When Hf15BaO31 [P1] is calculated with PBE0, the volume per atom is 12.1 A^3/atom.
When La2SI2 [R-3m] is calculated with rev-vdW-DF2, the volume per atom is 33.7 A^3/atom.
When PtFe5 [Cmmm] is calculated with r²SCAN, the volume per atom is 12.5 A^3/atom.
When Sn2InNa [P212121] is calculated with r²SCAN, the volume per atom is 30.0 A^3/atom.
We ran r2SCAN+rVV10 on ZnMgS2 [I-42d] and found that its volume per atom is 20.9 A^3/atom.
We ran r2SCAN+rVV10 on GeSb2S4 [R3m] and found that its volume per atom is 23.3 A^3/atom.
In the lab, InNbO4 (P2/c) shows a volume of 11.96 Å³/atom (diffraction). When indium niobate (InNbO4) [P2/c] is calculated with HSE06, the volume per atom is 12.0 A^3/atom.
When Ga16Ir7Sc6 [Fm-3m] is calculated with r²SCAN, the volume per atom is 16.2 A^3/atom.